Crystal & Space group & Case & Functional & Volume [Å³/atom] & measured \\
\hline
hexagonal NaNbS2 & P6_3/mmc & - & r²SCAN & 18 & volume 17.81 Å³/atom (diffraction) \\
Li3AgMoO5 & Cc & - & r2SCAN+rVV10 & 10 & - \\
orthorhombic Sr2Pt & Pnma & no spin & r²SCAN & 35 & - \\
Li2AgP & F-43m & - & HSE06 & 14 & - \\
KNaTiO3 & Cmcm & - & r2SCAN+rVV10 & 14 & - \\
orthorhombic GeICl & Pmmn & - & rev-vdW-DF2 & 31 & - \\
ScMgCu4 & F-43m & - & PBE & 15 & - \\
rhombohedral LaNiO3 & R-3c & - & r2SCAN+U & 11 & volume 11.25 Å³/atom (diffraction) \\
hexagonal NaCaLuH6 & P-6 & - & r²SCAN & 11 & - \\
cubic LiScPd2 & Fm-3m & - & r²SCAN & 16 & - \\
AlOI & Pmmn & - & r2SCAN+rVV10 & 19 & - \\
tetragonal SrAu3Ge & I4mm & - & r²SCAN & 22 & SrAu3Ge (P4/nmm): volume 21.63 Å³/atom (295 K, diffraction) \\